Computed values

Ga3Sn (space group Pm-3m)
functional: MS-B86bl
heat of formation: 0.04 eV/atom

AgBi2CuIn2 (space group F222)
functional: PET-MAD-S 1.6 (machine-learned potential)
lowest zone-centre optic mode frequency (negative when imaginary): 29.77 cm⁻¹

K2Pb2S3 (space group C2/m)
functional: DFT (r2SCAN)
remark: without LO-TO splitting
highest phonon wavenumber at q = 0 (without LO–TO splitting): 260 cm⁻¹

Mg4STe3 (space group R3m)
functional: r²SCAN+SOC
harmonic mean of the directional hole effective masses: 0.462 m_0

B5N3PAs (space group Imm2), +1.5% biaxial strain in the (100) plane
functional: PET-OMAD-S (machine-learned potential)
isotropic average of the lattice thermal conductivity tensor at 300 K: 70.22 W m-1 K-1
isotopically pure lattice thermal conductivity κ_pure at 300 K, averaged over x, y and z: 74.07 W m-1 K-1

Ir2Mg (space group Fd-3m)
functional: MS0
average DOS within approximately ±0.2 eV of the Fermi level: 0.901 states/eV per atom

Cd5Se4Te2Zn (space group Cm)
functional: DFT (PBEsol)
average electron effective mass: 0.06 m_0

α-BLi3N2
functional: DFT (PBEsol)
unit-cell parameter a: 4.634 Å
lattice parameter c: 5.142 Å
theoretical density: 1.794 g/cm^3
mean NN distance: 1.696 Å
d_min(B–first shell): 1.346 Å
maximum first-shell B–neighbour separation r_max: 1.346 Å
measured: a = 4.644, c = 5.259 Å (diffraction); BLi3N2 (α, tetragonal, P42212): density = 1.75 g/cm³ (experimental density)